First-principles data

crystal, space group, method, remark, ΔE_f [eV per atom], experiment
Na2LaYSe4, P2/m, BLYP, doubtful: it includes the strain energy of another functional's geometry, -1.91, -
Ga7P2Bi2Sb3, "R3m, no. 160", WC, doubtful: it includes the strain energy of another functional's geometry, -0.07, -
ZnAu2GeS2Se2, "Fmm2, no. 42", HSE06, doubtful: it includes the strain energy of another functional's geometry, -0.26, -
SnZnCu2S4, "Aem2, no. 39", LDA, -, -0.47, "SnZnCu2S4 (I-4): formation enthalpy = -468 kJ/mol (at 298 K, by reaction calorimetry from simple sulphides)"